| Compound | Space group | System | Theory | Calculated Eg^dir [eV] | measured |
|---|---|---|---|---|---|
| GaAl2N3 | P3m1, #156 | uniaxial [0001] strain of +2% | HSE06@PBE | 4.130 | GaAl2N3 (alloy, P63mc): band gap = 4.87 eV (film, optical transmittance and reflectance) |
| SnSSe | Cm, #8 | -1.6% (001) biaxial strain | HSE06@PBE | 1.470 | - |
| Li2BiNbO6 | R3 | -1.5% biaxial strain in the (0001) plane, other dimensions held | DFT-PBEsol | 1.758 | - |
| ZnO | - | - | GW (G0W0 from PBE) | 1.966 | band gap = 3.44 eV (wurtzite, direct, low temperature) |
| In2GaYN4 | Pm, #6 | uniaxial [001] strain of +2% | GW (G0W0 from PBE) | 1.147 | - |
| villiaumite (NaF) | - | - | AM05+SOC | 6.349 | band gap = 11.0 eV |
| 4H-SiC | - | - | HSE06@PBE | 4.420 | SiC (3C, F-43m): smallest direct gap = 6.0 eV (298 K) |
| ordered W0.5Mo0.5S0.75Se1.25 | Pm, #6 | +1.2% (001) biaxial strain | HSE06@PBE | 1.644 | - |
| BaSrZrSnO6 | F-43m, #216 | - | HSE06@PBE | 6.167 | - |
| ordered BaZr0.5Ti0.5O3 | Fm-3m, #225 | uniaxial [001] strain of +3% | GW (G0W0 from PBE) | 3.734 | - |
| CaPbSn2O6 | Pmm2, #25 | - | B3LYP | 3.817 | - |
| PbHgS2 | R3m, #160 | - | r2SCAN+D3(BJ) | 1.375 | - |
| CuZn2InSe4 | I-42m, #121 | at a pressure of 1 GPa | DFT-PBE | 0.233 | - |
| Ge2SSe | Pmn21 | at 4.5 GPa | PBE0@PBE | 2.111 | Ge2SSe (alloy, Pnma) at ambient pressure: smallest direct gap = 1.38 eV (polarised absorption and photoreflectance) |
| BaPbSn2O6 | Amm2, #38 | - | HSE06@PBE | 2.886 | - |
| Ba2TiSnO6 | Pmm2, #25 | - | DFT-HSE06 | 3.592 | - |
| trigonal Se | - | - | DFT-HSE06 | 1.151 | smallest direct gap = 1.95 eV (at an unstated temperature) |
| SiGe2N4 | P21/m | +2% biaxial strain in the (010) plane | HSE06@PBE | 3.949 | - |
| ordered Zr0.25Ti0.75O2 | Cm, #8 | -3% (010) biaxial strain | vdW-DF-C09 | 2.616 | - |
| Zr3Ge3N8 | R3, #146 | - | HSE06@PBE | 2.320 | - |
| Mg3Y2Bi4 | P-43m, #215 | - | DFT-r2SCAN | 1.682 | - |
| CdInAlO4 | R3m | -1% uniaxial strain along [0001] | DFT-PBE | 1.121 | - |
| In2PAs | P-4m2 | +1% biaxial strain in the (001) plane | DFT-HSE06 | 0.625 | - |
| KLaZrTiO6 | I-4, #82 | - | DFT (LDA) | 2.577 | - |
| ordered In0.5Al0.5As0.5P0.5 | Pmm2, #25 | lattice fixed to that of InGaAsP | DFT-HSE06 | 1.909 | - |
| GaP | - | - | HSEsol | 2.797 | smallest direct gap = 2.78 eV (298 K, at zone centre) |
| ordered AlAs0.5Sb0.5 | R3m, #160 | - | DFT-PBE | 0.381 | - |
| Ga3AlAs4 | P3m1 | - | DFT-r2SCAN | 1.081 | Ga0.75Al0.25As (alloy, F-43m): band gap = 1.81 eV (film, 300 K, direct, reflectivity) |
| ordered In0.5Ga1.5O3 | Cm, #8 | +3% (010) biaxial strain | DFT-PBE | 1.440 | In0.5Ga1.5O3 (alloy, monoclinic beta-Ga2O3 type (dominant), C2/m): band gap = 4.55 eV (film) |
| In2PI | P-6m2, #187 | at a pressure of 1 GPa | HSE06@PBE | 0.676 | - |
| ordered InSe0.5S0.5 | P-6m2, #187 | +1% (0001) biaxial strain | r2SCAN+D4 | 0.774 | - |
| ordered In0.5Ga0.5P | P3m1, #156 | at a pressure of 6 GPa | PBE0@PBE | 2.210 | In0.5Ga0.5P (alloy, F-43m) at ambient pressure: band gap = 1.9 eV (298 K, direct, random alloy (disordered Ga/In)) |